Computed values

Calculations on L12 Au3Cu (+3.6% shear strain between [110] and [001]) with r2SCAN yield a lowest optical phonon at the zone centre (negative if imaginary) of 73.69 cm⁻¹.

With LDA, we obtain for GeTe2 (germanium ditelluride) (P2_1/c) a volume of 29.6 Å³/atom.

With HISS, we obtain for Pd2Si (palladium silicide) (P4/nmm) a volume of 14.4 Å³/atom. When Pd2Si (P-62m) is measured, the volume is 13.94 Å³/atom (diffraction).

Calculations on MgSnS3 (Pnma) with PET-OMAD-S (machine-learned potential) yield a lowest optical phonon at the zone centre (negative if imaginary) of -93.09 cm⁻¹.

With WC, we obtain for BaAg2Te2 (P-3m1) (remark: doubtful: the cell is unstable against strain in DFT) an elastic constant C11 of 71.54 GPa, an elastic constant C12 of 46.50 GPa, an elastic constant C13 of 36.09 GPa, an elastic constant C33 of 69.15 GPa and an elastic constant C44 of -26.70 GPa.

With MACE-MPA-0 (machine-learned potential), we obtain for Cr4N (Cmmm) (at 5 GPa) a lowest optical phonon at the zone centre (negative if imaginary) of 75.96 cm⁻¹.

Calculations on Ta2PtAl3 (R-3m) with EAM (force field) (remark: doubtful: it relaxed to a cell whose proportions differ from the given one's by over 8%) yield a bulk modulus of 133 GPa.

Calculations on ScAs3S6 (R3m) with HSE06+D3(BJ) yield a lowest optical phonon at the zone centre (negative if imaginary) of -28.28 cm⁻¹.

Calculations on K2AgSb (Cmcm) with rev-vdW-DF2 yield an energy of formation of -0.41 eV/atom.

Calculations on TiIrP (F-43m) with PBEsol yield an energy of formation of -0.95 eV/atom.

Calculations on MnRu2Bi (Immm) with PBEsol yield a volume of 15.5 Å³/atom.

With HSE06, we obtain for CoAs2 (cobalt diarsenide) (P2_1/c) a calculated band gap of 0.24 eV. In experiments on it, the band gap is 0.35 eV (thermal gap, approximate).

Calculations on InGa4Sb5 (R3m) (at 3 GPa) with PBEsol yield a lowest optical phonon at the zone centre (negative if imaginary) of 25.32 cm⁻¹.

With LDA, we obtain for zinc-blende ZnS (F-43m) (+1% biaxial strain in the (111) plane, other dimensions held) an energy relative to the unstrained cell of 2.376 meV/atom and a mean in-plane stress, positive in tension of 1.959 GPa.

With PBEsol, we obtain for GeSnTeSe (Cm) an energy of formation of -0.23 eV/atom.

With r2SCAN, we obtain for BaSr2MgTe4 (P2/m) a density of 4.798 g/cm³, a mean distance to the nearest neighbour of 3.256 Å, a lattice constant a of 8.147 Å, a lattice constant b of 4.686 Å, a lattice constant c of 8.150 Å and a β of the conventional cell of 109.5 °.